First-principles data

[r²SCAN+rVV10] ZnAt2 (P63mc): electron effective mass m* = 0.33 m₀
[DFT-HSE06] TlGeSbBr6 (P312): ΔE_f = -0.74 eV/atom
[DFT-HSE06] CuNbO3 (P21/c), +1% biaxial strain in the (001) plane: calculated electronic band gap = 1.92 eV; vs observed: unstrained CuNbO3 (C2/m): band gap = 1.89 eV (powder, diffuse reflectance)
[PET-OMat-S (machine-learned potential)] Ni3Bi2Te2 (C2/m): G_Hill = 30.21 GPa, Young's modulus E in the Hill approximation = 79.84 GPa, Poisson's ratio (Hill) = 0.321, longitudinal sound velocity v_l (polycrystalline) = 3.470 km/s, transverse elastic wave velocity in the polycrystal = 1.780 km/s, θ_D^el = 214.7 K
[DFT-PBEsol] NbZnLaBaO6 (P1): cell parameter a = 5.664 Å, unit-cell edge length b = 5.665 Å, c lattice constant = 5.687 Å, ρ = 6.756 g/cm^3, mean distance to the closest neighbouring atom = 2.099 Å
[DFT-HSE06] ordered Cd0.6Hg0.4Se0.6Te0.2S0.2 (Cm): mean atomic volume = 29.6 Å3/atom
[DFT-HSE06] Al5Cu2NiIr2 (Cm): calculated electronic band gap = 0.00 eV
[PET-OMat-S (machine-learned potential)] Co3RuMoW (R3m): mean atomic volume = 12.8 Å3/atom
[DFT-HSE06] CuAgSbO3 (Pc): minimum first-shell distance around Sb = 1.915 Å, maximum distance from Sb to its first-shell neighbors = 2.100 Å
[DFT-PBE] GaCr3Ho3 (Cmcm) (remark: 4f levels left out): calculated lowest unoccupied minus highest occupied band energy on the Brillouin-zone sampling grid (can exceed the band gap, 0 if smaller than 0.1 eV) = 0.00 eV
[MACE-MPA-0 (machine-learned potential)] OsRb3S4 (I4/mmm) (remark: doubtful: it relaxed to a cell whose proportions differ from the given one's by over 8%): mean atomic volume = 32.7 Å3/atom
[DFT-r2SCAN] UGeO4 (I41/amd): ΔE_f = -2.74 eV/atom